C14H8S2 (P21/c): theory against experiment

Band gap. Calculations give 3.37 eV with HSE06, 2.84 eV with HLE17, 3.42 eV with HSE06+D3(BJ), 2.55 eV with SCC-DFTB+LJ (tight binding), 2.79 eV with r²SCAN+D3(BJ), 2.79 eV with r2SCAN, 4.27 eV with GW (G0W0 from PBEsol), 2.53 eV with LDA, 2.81 eV with r²SCAN+D4, 2.50 eV with rVV10, 4.52 eV with DD-r²SCANH, 4.62 eV with evGW0@r²SCAN, 2.86 eV with mBEEF and 3.65 eV with HSE12. Measurements give 3.25 eV (optical gap, powder, absorption edge in diffuse reflectance).

Volume. Calculations give 11.25 Å³/atom with SevenNet-l3i5+D3(BJ) (machine-learned potential), 10.75 Å³/atom with rVV10, 9.992 Å³/atom with LDA, 10.27 Å³/atom with PET-OMAD-S+D3(BJ) (machine-learned potential), 10.87 Å³/atom with r²SCAN+D4, 10.7 Å³/atom with r²SCAN+rVV10, 10.82 Å³/atom with HSE06+D3(BJ), 10.78 Å³/atom with r²SCAN+D3(BJ) and 11.2 Å³/atom with HSE06+D3. Experiment gives 11.53 Å³/atom (293 K, diffraction) and 11.02 Å³/atom (123 K, diffraction).